At the LDA+SOC level, MoC (space group F-43m, cubic) shows an atomic volume of 12 Å³/atom.

According to GGA-PBE, Mg6SiSnGe (space group Imm2, orthorhombic) (+2.4% isotropic strain within the (010) plane) has an atomic volume of 24 Å³/atom.

According to BLYP, 4H-Ge (+2% isotropic strain within the (0001) plane) has an atomic volume of 27 Å³/atom. In the lab, unstrained Ge (Fd-3m) shows a volume of 22.64 Å³/atom (298 K, diffraction).

According to GGA-PBE, VMn3O8 (space group C2/m, monoclinic) (remark: doubtful) has an atomic volume of 10 Å³/atom.

At the PET-OMAD-S (machine-learned potential) level, NbO2 (space group I41/amd, tetragonal) (-1.5% isotropic strain within the (110) plane) shows an atomic volume of 12 Å³/atom. Experiment gives unstrained NbO2 (I41/a) a volume of 11.72 Å³/atom (diffraction).

At the r²SCAN level, CuAu-ordered GaAlN2 shows an atomic volume of 11 Å³/atom.

According to WC, Sc2S2Se (space group I-4m2) (at 6 GPa) has an atomic volume of 22 Å³/atom.

According to GFN1-xTB (tight binding), anti-CdI2-type Ti2O (space group P-3m1) (-3% biaxial strain in the (0001) plane) has an atomic volume of 12 Å³/atom.

According to PET-OMat-S (machine-learned potential), GaAl2 (space group P-3m1) (-2.4% biaxial strain in the (0001) plane) has an atomic volume of 17 Å³/atom.

At the PET-OMat-S (machine-learned potential) level, Mo7Ag (space group C2/m, monoclinic) shows an atomic volume of 16 Å³/atom.

According to GGA-PBEsol, Al2NAs (space group P-4m2) has an atomic volume of 16 Å³/atom.

At the GGA-PBEsol level, Co2PtNiGe8 (space group C2/m) (+1.6% biaxial strain in the (001) plane) shows an atomic volume of 16 Å³/atom.

According to GFN1-xTB (tight binding), SnGe2Si2 (space group Cm, monoclinic) (+1% isotropic strain within the (001) plane) has an atomic volume of 25 Å³/atom.

According to GGA-PBE, Ti3Mo3CN5 (space group P3m1, trigonal) has an atomic volume of 10 Å³/atom.

According to LDA, h-BN (space group P63/mmc) has an atomic volume of 8 Å³/atom. As measured, it has a volume of 9.04 Å³/atom (diffraction).

According to GGA-PBE, Y2ScInN4 (space group R3m) has an atomic volume of 13 Å³/atom.

At the GGA-PBEsol level, SrCl2 (space group Pnnm, orthorhombic) (remark: doubtful) shows an atomic volume of 33 Å³/atom. In experiments on SrCl2 (Fm-3m), the volume is 28.23 Å³/atom (diffraction).

At the r2SCAN+D3(BJ) level, Mo2SSe2Te (space group Pm, monoclinic) (-2% axial strain in the [010] direction) shows an atomic volume of 21 Å³/atom.

At the PET-OMat-S (machine-learned potential) level, Fe3AlB (space group Pm-3m, cubic) shows an atomic volume of 11 Å³/atom.

At the GGA-PBEsol level, Ba2TiNbS6 (space group P-3m1) (-2.4% uniaxial strain along [1-100]) shows an atomic volume of 22 Å³/atom.

According to GGA-PBE, C14 W2Co3Si has an atomic volume of 12 Å³/atom.

According to PET-MAD-S 1.6 (machine-learned potential), ScGaMgO4 (space group R3m, rhombohedral) (+1.5% isotropic strain within the (10-10) plane) has an atomic volume of 11 Å³/atom.

At the r2SCAN+rVV10 level, tetragonal PbTiO3 (space group P4mm) shows an atomic volume of 13 Å³/atom. As measured, PbTiO3 (P4mm) has a volume of 12.63 Å³/atom (diffraction).

At the PBEsol+D3 level, RbSO2F (space group P21/m, monoclinic) (+1% isotropic strain within the (001) plane) shows an atomic volume of 18 Å³/atom. In the lab, unstrained RbSO2F (P21/m) shows a volume of 19.16 Å³/atom (diffraction).